In the lab, Co (Im-3m) shows an ordered moment of 1.7 μB (film, for Co). With DFT-r2SCAN, we obtain for bcc Co a density of states within about 0.2 eV of the Fermi level of 0.948 states/eV per atom, a mean Fermi velocity of 4.946 10⁵ m/s, a spin polarisation near the Fermi level of -72.35 % and a largest spin moment on one atom of 1.951 μB.
Calculations on VHfTaSe₆ (P3m1, #156) with optB88-vdW yield a density of states within about 0.2 eV of the Fermi level of 0.454 states/eV per atom, a spin polarisation near the Fermi level of 37.67 % and a largest spin moment on one atom of 1.255 μB.
With DFT-PBEsol, we obtain for a sheet of VSnS4 (+0.75% biaxial strain in its plane) a density of states within about 0.2 eV of the Fermi level of 0.410 states/eV per atom, a spin polarisation near the Fermi level of 54.05 %, a largest spin moment on one atom of 0.699 μB, an energy relative to the unstrained cell of 0.902 meV/atom and a mean in-plane stress, positive in tension of 0.658 N/m.
Calculations on marcasite-type CoSe₂ with DFT-r2SCAN yield a density of states within about 0.2 eV of the Fermi level of 0.283 states/eV per atom, a spin polarisation near the Fermi level of 99.46 % and a largest spin moment on one atom of 1.086 μB.
With DFT-PBEsol, we obtain for InAgO (P4/mmm, #123) (in the unit cell of InNaO) a density of states within about 0.2 eV of the Fermi level of 0.244 states/eV per atom and a mean Fermi velocity of 5.689 10⁵ m/s.
With PBE+D3(BJ), we obtain for CuSnO₂ (P4mm, #99) a density of states within about 0.2 eV of the Fermi level of 0.407 states/eV per atom and a mean Fermi velocity of 3.424 10⁵ m/s.
Calculations on NaBi2 (Fd-3m) with PBE+SOC (remark: doubtful) yield a density of states within about 0.2 eV of the Fermi level of 0.529 states/eV per atom.
Calculations on Zr₂HfN₃ (P3̄m1, #164) (in the unit cell of Zr₂TiN₃) with DFT-r2SCAN yield a density of states within about 0.2 eV of the Fermi level of 0.280 states/eV per atom.
Calculations on WNi2Al (Fm-3m) with DFT-r2SCAN yield a density of states within about 0.2 eV of the Fermi level of 0.593 states/eV per atom and a mean Fermi velocity of 4.121 10⁵ m/s.
Calculations on Hg (P6/mmm, #191) ([0001] axis strained uniaxially by -1.6%) with r²SCAN+D3(BJ) (remark: doubtful) yield a density of states within about 0.2 eV of the Fermi level of 0.147 states/eV per atom.
With rev-vdW-DF2, we obtain for Pd₃AlPb₂Br₂ (Imm2, #44) (in the unit cell of Pd₃AlPb₂I₂) (remark: doubtful: the k-mesh, or the interpolation on it, may be too coarse) a density of states within about 0.2 eV of the Fermi level of 0.328 states/eV per atom.
When FePt (P4/mmm) is measured, the ordered moment is 2.8 μB (for Fe, by neutron diffraction, on a bulk sample). With DFT-PBEsol, we obtain for fct FePt (ε_biax = +1.5% in the (001) plane, all other strains zero) a density of states within about 0.2 eV of the Fermi level of 0.683 states/eV per atom, a mean Fermi velocity of 4.922 10⁵ m/s, a spin polarisation near the Fermi level of -40.63 %, a largest spin moment on one atom of 2.917 μB, an energy relative to the unstrained cell of 9.367 meV/atom and a mean in-plane stress, positive in tension of 7.187 GPa.
With DFT-PBEsol, we obtain for HfTi₂IrSi₄ (Pm, #6) (+1.5% (001) biaxial strain) a density of states within about 0.2 eV of the Fermi level of 0.495 states/eV per atom, an energy relative to the unstrained cell of 4.646 meV/atom and a mean in-plane stress, positive in tension of 3.470 GPa.
Calculations on InPbTe (R3̄m, #166) with MS2 yield a density of states within about 0.2 eV of the Fermi level of 0.196 states/eV per atom.
With DFT-PBE, we obtain for TiSeN₂S (I4̄m2, #119) (in the unit cell of ZrSeN₂S) a density of states within about 0.2 eV of the Fermi level of 0.717 states/eV per atom.
With TPSS, we obtain for CsCl-type NiAl a density of states within about 0.2 eV of the Fermi level of 0.401 states/eV per atom and a mean Fermi velocity of 7.580 10⁵ m/s.